Computed values

formula & space group & system & functional & remark & net magnetic moment [μB/atom] & expt. \\
\hline
MoK$_3$Se$_4$ & I$\bar{4}$3m, #217 & - & DFT-PBEsol & - & 0.10 & - \\
MnKFrF$_5$ & Pmmm, #47 & - & r²SCAN+rVV10 & - & 0.00 & - \\
MnCa$_2$I$_6$ & R$\bar{3}$, #148 & - & PBEsol+U+SOC & - & 0.56 & - \\
tetracobalt nitride (Co$_4$N) & Pm$\bar{3}$m, #221 & - & DFT (LDA) & - & 1.18 & - \\
CrCdF$_6$ & R$\bar{3}$, #148 & in the CdMoF$_6$ lattice & DFT (LDA) & - & 0.25 & - \\
Cu$_2$Mn$_2$N & P4/mmm, #123 & - & MGGAC & - & 1.45 & - \\
ErOCl & P4/nmm & - & DFT-r2SCAN & doubtful: the cell isn't fully relaxed & 1.00 & - \\
In$_3$Ir$_4$Fe & P4/mmm, #123 & ε$_{biax}$ = +2.4% in the (001) plane & DFT-r2SCAN & - & 0.61 & - \\
Fe$_{11}$Si & Cmmm, #65 & - & DFT-r2SCAN & - & 2.32 & - \\
CdCuMn$_2$ & F$\bar{4}$3m, #216 & - & DFT-PBEsol & - & 0.04 & - \\
VHfS$_3$Se & Pm, #6 & - & BEEF-vdW & - & 0.17 & - \\
Al$_3$Co$_2$Nb$_3$ & P$\bar{6}$2m, #189 & - & r²SCAN+rVV10 & - & 0.28 & - \\
AlNiO3 & R3c & - & DFT-r2SCAN & - & 0.20 & - \\
Cr2Te3 & R-3 & on the lattice of Ti2Te3 & DFT-r2SCAN & - & 1.21 & unstrained Cr2Te3 (P-31c): net moment = 0.8 μB/atom (from magnetisation measurements) \\
Ni$_4$MnV$_5$ & P4/mmm, #123 & - & DFT-PBEsol & doubtful & 0.10 & - \\
Co$_2$Fe$_5$ & C2/m, #12 & - & DFT-PBEsol & - & 2.27 & - \\
C$_{10}$H$_2$CuF$_{12}$O$_4$ & P$\bar{1}$, #2 & P = 2 GPa & optB86b-vdW+U+SOC & - & 0.03 & - \\
Ni$_{12}$Pt$_3$Fe & P4/mmm, #123 & P = 2 GPa & DFT-r2SCAN & - & 0.82 & - \\
Ru$_2$GdKO$_6$ & P4/mmm, #123 & in the KLaRu$_2$O$_6$ lattice & DFT-PBEsol & doubtful & 0.79 & - \\
SmRh3B & Pm-3m & - & DFT-r2SCAN & - & 0.88 & - \\
RuLaBa$_2$O$_6$ & R$\bar{3}$, #148 & [0001] axis strained uniaxially by +1% & MGGAC & - & 0.30 & - \\
iron tribromide (FeBr$_3$) & R$\bar{3}$, #148 & P = 2 GPa & mBEEF & - & 0.00 & - \\
UPSe & P4/nmm, #129 & - & DFT-PBEsol & - & 0.69 & UPSe (I4/mmm): saturation moment per atom = 0.3433 μB (5 K, spontaneous moment from easy-axis magnetisation) \\
CuCoP & F$\bar{4}$3m, #216 & in the CoCuAs lattice & DFT-PBEsol & - & 0.00 & - \\
IrCo5Ni & Cmmm & - & DFT-r2SCAN & - & 1.52 & - \\
Ag3Mn3VS8 & R-3m & on the lattice of Ag3Mn3VSe8 & DFT-PBEsol & - & 0.87 & - \\
double perovskite OsCuBa$_2$O$_6$ & - & - & DFT-r2SCAN & - & 0.23 & - \\
AlCoFe & I4mm, #107 & - & WC & - & 1.04 & - \\
Tl2PuCl6 & P-3m1 & - & DFT-PBEsol & - & 0.44 & - \\
Cu$_4$Sc$_3$ & I4/mmm, #139 & ε$_{biax}$ = -0.8% in the (001) plane & HISS & - & 0.14 & - \\
MoRuFe2 & P4/mmm & - & DFT-PBEsol & not the ground state & 0.34 & - \\
ZnFe & P4/mmm, #123 & - & vdW-DF-cx+SOC & - & 1.14 & - \\